According to HSE06 hybrid DFT, In3AlSn4 [Cmmm, orthorhombic] has a calculated bandgap energy of 0.00 eV.
At the r²SCAN0 level, Sb3Cl14Br [I4/m, tetragonal] shows a calculated bandgap energy of 2.08 eV.
At the r2SCAN meta-GGA level, In3Al2P5 [C2/m] (+2.4% biaxial strain in the (001) plane) shows a calculated bandgap energy of 0.00 eV. In experiments on In3Al2P5 (alloy, P63mc), the band gap is 2.23 eV (nanostructure, 300 K, photoluminescence).
According to HLE16, C10H12O8 [P-1, triclinic] (at 1 gigapascals) has a calculated bandgap energy of 3.29 eV.
According to revPBE0, Hg3S2Se [P-4m2] (P-4m2 order with 22% unlike pairs) has a calculated bandgap energy of 0.79 eV.
At the DFT (PBEsol) level, MgZrPd2 [Cmmm, orthorhombic] (+4.5% biaxial strain parallel to (100)) shows a calculated bandgap energy of 0.00 eV.
According to GW (G0W0@PBE), InAlP2 [P-4m2] (+3% uniaxial strain along [001], other dimensions held) has a calculated bandgap energy of 2.16 eV. Experimentally, In0.5Al0.5P (zincblende random alloy, F-43m) has a smallest direct gap of 2.6 eV (film, low-temperature optical absorption).
At the N12 level, HgGaAlSe3Te [P1] shows a calculated bandgap energy of 1.17 eV.
At the PBEsol+DMFT level, VSi4C4Sn [Cm] (on the lattice of PbSi4C4Sn) shows a calculated bandgap energy of 0.00 eV.
According to HSE06 hybrid DFT, SrBi2TiO6 [R3, rhombohedral] (at 6 gigapascals) has a calculated bandgap energy of 3.96 eV.
At the r²SCAN0 level, FeBi2F8 [C2/m, monoclinic] (+1.5% biaxial strain in (001), no Poisson relaxation) shows a calculated bandgap energy of 4.27 eV.
At the r2SCAN meta-GGA level, MnMoPtNi [Pmmm, orthorhombic] (remark: doubtful) shows a calculated bandgap energy of 0.00 eV.
According to WC, Zr2MnPt9 [P4/mmm, tetragonal] has a calculated bandgap energy of 0.00 eV.
According to AM05, SiPd2 [I4/mmm, tetragonal] has a calculated bandgap energy of 0.00 eV. Measurements on SiPd2 (P-62m) find a band gap of 0 eV (a metal, no gap).
According to HSE06 hybrid DFT, Rh3MnAs4 [Pm, monoclinic] has a calculated bandgap energy of 0.00 eV.
According to WC, a sheet of Nb2S3Te (+1.6% uniaxial strain along a shortest lattice vector) has a calculated bandgap energy of 0.00 eV.